S2 Se2 Sn1 Ti1 (No. 156) / MACE-MPA-0+D3(BJ) (machine-learned potential) / average volume per atom: 22.3 Å3/atom
matlockite-type PbFI / PBE0 / calculated Eg (direct): 3.916 eV
In1 S1 Sc1 Te2, 2D sheet, -2% equibiaxial in-plane strain / LDA (remark: doubtful) / work function φ: 4.79 eV
C5 Si4 Sn1 (No. 156) / GGA-PBE / calculated band-gap energy: 0.89 eV
Nb2 Pd1 Te6, 2D sheet / GGA-PBEsol / DOS within ~0.2 eV of EF: 0.303 states/eV per atom
BST50 (No. 123) / GGA-PBE / average electron effective mass: 0.59 m₀
Al1 As1 B1 Sb1 (No. 160) / LDA (remark: doubtful) / average Fermi velocity: 9.548 10⁵ m/s
boron antimonide (No. 221) / r²SCAN / calculated band-gap energy: 0.00 eV
Hg1 S3 Se1 Zn3 (No. 156) / GGA-PBEsol / orientationally averaged effective hole mass (harmonic average): 0.296 m₀ / G_VRH: 25.96 GPa / Young's modulus (Voigt–Reuss–Hill average): 69.13 GPa / elastic stiffness constant C11: 100.5 GPa / elastic stiffness constant C12: 51.39 GPa
YSc4InN6 (Cm), -3% uniaxial strain along [010] / LDA / calculated Eg (direct): 0.392 eV
In1 N2 Sc1 (No. 166) / GGA-PBEsol / calculated Eg (direct): 2.520 eV
C1 O4 Si1 (No. 65) / WC / calculated band-gap energy: 2.25 eV
Ge1 Si11 (No. 25) / Tersoff (force field) / Debye temperature ΘD from the average sound velocity: 545.4 K
Al4 S2 Se1 Te1 (No. 156) / PBE+D3(BJ) / average volume per atom: 24.3 Å3/atom
Pt2 S6 Sn1 (No. 164) / PBE+D3(BJ) / a: 3.601 Å / lattice parameter c: 15.32 Å / crystallographic density Dx: 6.766 g/cm³ / mean NN distance: 2.453 Å / shortest bond length from Sn to its first coordination sphere: 2.565 Å / longest Sn–X distance (X = first-shell neighbor): 2.565 Å
Cl2 S1 Sr2 (No. 72) / GGA-PBE / calculated Eg (direct): 3.190 eV
1T-HfSe2 (P-3m1) / r²SCAN+rVV10 / average volume per atom: 25.2 Å3/atom
N2 Ti1 Zr3 (No. 6) / GGA-PBE / DOS within ~0.4 eV of EF: 0.536 states/eV per atom
rutile GeO2 (P42/mnm), -0.5% biaxial strain in the (001) plane / rigid-ion Morse (force field) / average volume per atom: 9.3 Å3/atom [experiment: unstrained GeO2 (P42/mnm): volume = 9.23 Å³/atom (diffraction)]
Na3NbS4 (I-43m) / GGA-PBEsol / average electron effective mass: 1.09 m₀
Al4 Ni3 Pt1 (No. 123) / GGA-PBE / electronic density of states at the Fermi level N(EF): 0.416 states/eV per atom
Bi1 In5 Sb4 (No. 160), using the Ga5Sb4Bi cell parameters / GGA-PBE / mean NN distance: 2.705 Å / average of the 4 shortest interatomic distances from the In site: 2.712 Å
Hf1 O6 Pb2 Ti1 (No. 123) / MACE-MPA-0 (machine-learned potential) / lowest zone-center optical phonon frequency (negative if imaginary): -200.7 1/cm
Sn2GeGa (Cm), on the lattice of Sn2GeSi / PBE+D3 / DOS within ~0.2 eV of EF: 0.460 states/eV per atom / average Fermi velocity: 9.284 10⁵ m/s